First-principles data

AuNiPb<sub>4</sub> (#97) | MACE-MPA-0 (machine-learned potential) | bulk modulus: 59 GPa
cubic double perovskite strontium magnesium tungstate | MACE-MPA-0 (machine-learned potential) | bulk modulus: 129 GPa
CuF<sub>5</sub>Li<sub>4</sub> (#139) | DFT (PBEsol) | bulk modulus: 64 GPa
Br<sub>4</sub>CdSn (#12) | DFT-LDA | bulk modulus: 22 GPa
CrMo<sub>5</sub>N<sub>6</sub> (#12) | SevenNet-0 (machine-learned potential) | bulk modulus: 328 GPa
AuCo<sub>7</sub>In<sub>4</sub> (#10) | MACE-MPA-0 (machine-learned potential) | bulk modulus: 137 GPa
Pb2NI (R-3m) | PET-MAD-S 1.6 (machine-learned potential) | bulk modulus: 52 GPa
RuMnCoSi (F-43m) | DFT (PBEsol) | bulk modulus: 256 GPa
zinc-blende GeSi | GFN1-xTB (tight binding) | bulk modulus: 76 GPa
tetragonal BeHgTe4Zn2 (I-42m, No. 121) | PET-OMat-S+D3(BJ) (machine-learned potential) | bulk modulus: 49 GPa
BaEu<sub>3</sub>O<sub>4</sub> (#221) | MACE-MPA-0 (machine-learned potential) | bulk modulus: 77 GPa
CNNi<sub>2</sub> (#123) | vdW-DF-C09 | bulk modulus: 292 GPa
4H-Cu (P63/mmc) | DFT (PBE) | bulk modulus: 142 GPa; vs lab value: Cu (Fm-3m): bulk modulus = 140 GPa (cold-drawn)
LaY3Pt4Bi4 (Cm) | PET-OMAD-S (machine-learned potential) | bulk modulus: 90 GPa
C<sub>6</sub>NbTa<sub>2</sub>W<sub>3</sub> (#8) | PET-OMat-S (machine-learned potential) | bulk modulus: 323 GPa
gallium monotelluride (#186) | PBE+D3(BJ) | bulk modulus: 27 GPa; vs lab value: GaTe (C2/m): bulk modulus = 30 GPa (lattice constants under pressure)
SiSn (F-43m) | GFN1-xTB (tight binding) | bulk modulus: 64 GPa
Ge<sub>4</sub>SiSn<sub>3</sub> (#215) | PET-OMat-S (machine-learned potential) | bulk modulus: 50 GPa
As<sub>3</sub>Ca<sub>2</sub>In<sub>3</sub> (#99) | SevenNet-l3i5 (machine-learned potential) | bulk modulus: 22 GPa
Ge<sub>2</sub>Ni<sub>5</sub>PtSi<sub>4</sub> (#6) | MACE-MPA-0 (machine-learned potential) | bulk modulus: 163 GPa
Hf3MoSi4 (Pm) | MACE-MPA-0 (machine-learned potential) | bulk modulus: 161 GPa
orthorhombic Zr2CaBaO6 (Pmm2) | rigid-ion Morse (force field) | bulk modulus: 170 GPa
beta-scandium | RPBE | bulk modulus: 51 GPa; vs lab value: Sc (P63/mmc): bulk modulus = 56.6 GPa (CRC Handbook value)
AsIn<sub>3</sub>P<sub>2</sub> (#21) | GFN1-xTB (tight binding) | bulk modulus: 62 GPa
CaAgAs (P63/mmc), on the lattice of SrAgAs | PBE+D3(BJ) | bulk modulus: 38 GPa
Ni (Fm-3m) | DFT (PBEsol) | bulk modulus: 231 GPa; vs lab value: bulk modulus = 186 GPa (300 K)
Fe2Co3Ag3 (P4mm) | EAM (force field) | bulk modulus: 138 GPa
Pt<sub>3</sub>Sn<sub>2</sub>Zn<sub>3</sub> (#6) | PET-OMat-S (machine-learned potential) | bulk modulus: 91 GPa
VZrC2 (P4/mmm), on the lattice of HfZrC2 | DFT (PBE) | bulk modulus: 126 GPa
LiNa2CuTe2 (P-6m2) | PET-OMat-S (machine-learned potential) | bulk modulus: 26 GPa
C49 hafnium disilicide (#63) | DFT (PBEsol) | bulk modulus: 139 GPa
HfN<sub>2</sub>Zr (#123), in the ZrTiN<sub>2</sub> lattice | PET-MAD-S 1.6 (machine-learned potential) | bulk modulus: 309 GPa